Simulation summary

compound, symmetry, case, functional, remark, result, experiment
W-Ni compound W3Ni, Pm-3n, in the Cr3Ni lattice, DFT (r2SCAN), -, magnetic moment per atom 0.00 μB/atom, -
Zn4Be3Se3Te4, R3m, -, PET-MAD-S 1.6 (machine-learned potential), without LO-TO splitting, highest Γ-point phonon frequency 523 cm⁻¹, -
wurtzite ZnTe, P63mc, "+3% biaxial strain in the (11-20) plane, other dimensions held", PBEsol+D3, -, directionally averaged hole effective mass (harmonic mean) 0.209 m_0; strain energy per atom 18.43 meV/atom; mean biaxial stress (tension positive) 3.244 GPa, "unstrained ZnTe (zincblende, F-43m): hole mass = 0.65 m_e"
InBiSb2S3Te3, Cm, "Cm-ordered, unlike-pair fraction 67%", r2SCAN+D3(BJ), -, formation energy per atom -0.31 eV atom⁻¹, -
trimanganese silicide (Mn3Si), Pm-3m, -, TM, -, volume per atom 11.2 A^3/atom, Mn3Si (Fm-3m): volume = 11.71 Å³/atom (diffraction)
cesium indium antimonide Cs3In3Sb2, R-3m, -, DFT (r2SCAN), "doubtful: the average over energy may be far from the value at the Fermi level itself, and can even change the other way", electronic density of states near the Fermi level (within about 0.2 eV) 1.115 states/eV per atom, -
potassium lead bromide K2PbBr4, C2/m, -, hybrid DFT (HSE06), -, volume per atom 37.3 A^3/atom, -
Ni-Ag-In-Bi compound Ni2Ag2In5Bi, P3m1, "(0001) biaxial strain, ε = +3%", r2SCAN+rVV10, -, volume per atom 21.2 A^3/atom, -
yttrium cobalt telluride Y4CoTe3, Cmmm, -, OFR2, doubtful: it includes the strain energy of another functional's geometry, formation energy per atom -1.10 eV atom⁻¹, -
zirconium titanium nitride ZrTi2N, Cmmm, -, HSE03, -, electronic density of states near the Fermi level (within about 0.2 eV) 0.310 states/eV per atom; mean carrier speed at the Fermi energy 4.934 10⁵ m/s, -
Lu4Si3GeO14, R-3m, -, MS-B86bl, doubtful: it includes the strain energy of another functional's geometry, formation energy per atom -2.84 eV atom⁻¹, -
HfFeIr2, P4/mmm, -, PBEsol+DMFT, -, largest paramagnetic-state d-shell local moment at long times 1.730 Bohr magnetons; maximum instantaneous local moment of a d shell 2.299 Bohr magnetons; quasiparticle mass enhancement 2.926, -
strontium cobalt hydride Sr2CoH5, I4mm, -, PBE0, -, theoretical band gap 1.57 eV, -
Rb2Al2Se3S, P1, pressure: 3 GPa, DFT (r2SCAN), -, volume per atom 27.2 A^3/atom, -
tetragonal perovskite strontium hafnate, -, uniaxial [110] strain of +0.75%, DFT (r2SCAN), -, volume per atom 13.7 A^3/atom, -
BiSbTe2Se2, Cm, pressure: 0.5 GPa, PET-OMAD-S (machine-learned potential), doubtful: it relaxed to a cell whose proportions differ from the given one's by over 8%, volume per atom 28.4 A^3/atom, -
C5H10N2O2, C2/c, -, r2SCAN+D3(BJ), -, directionally averaged hole effective mass (harmonic mean) 3.712 m_0, -
Nb2WMo4, Fmm2, "+3.6% uniaxial strain along [010], other dimensions held", DFT (r2SCAN), -, theoretical band gap 0.00 eV, -
Mg2Cd2SSe3, P3m1, -, hybrid DFT (HSE06), -, unit-cell parameter a 4.241 Å; lattice parameter c 13.72 Å; density 4.213 g cm⁻³; average nearest-neighbor distance 2.557 Å, -
Ag2GeSSe2, Cmc2_1, "(001) plane strained biaxially by +2.4%, remaining dimensions unchanged", hybrid DFT (HSE06), -, average nearest-neighbor distance 2.435 Å; shortest Ag–neighbor distance in the first coordination shell 2.669 Å; maximum first-shell Ag–neighbour separation r_max 2.801 Å, -
La-Zn compound La2Zn17, R-3m, -, hybrid DFT (HSE06), -, theoretical band gap 0.00 eV, -
C6H10N2O4, Ibam, pressure: 2 GPa, r2SCAN+D3(BJ), -, electron band mass 3.54 m_0, -
titanium palladium silicide TiPdSi, P6_3mc, -, DFT (PBEsol), -, minimum optical phonon frequency ω_min at the Γ point (imaginary modes negative) 119.9 cm⁻¹, -
tantalum phosphide (TaP), Fm-3m, -, PET-OMat-S (machine-learned potential), -, B_0 180 GPa, TaP (I41md): bulk modulus = 225 GPa (synchrotron XRD in a diamond anvil cell)